First-principles data

compound	symmetry	system	method	calculated largest energy gap near the Fermi level [eV]	calculated energy gap between occupied and unoccupied states [eV]	expt.
InSbGeTe4	R3m, no. 160	-	r2SCAN+rVV10	0.243	0.243	-
3R-ScCuO2	-	As(O), 12.5% As	PBEsol	1.392	0.000	undoped ScCuO2 (3-layer polytype, R-3m): optical gap = 3.88 eV (powder, UV-vis absorption spectra)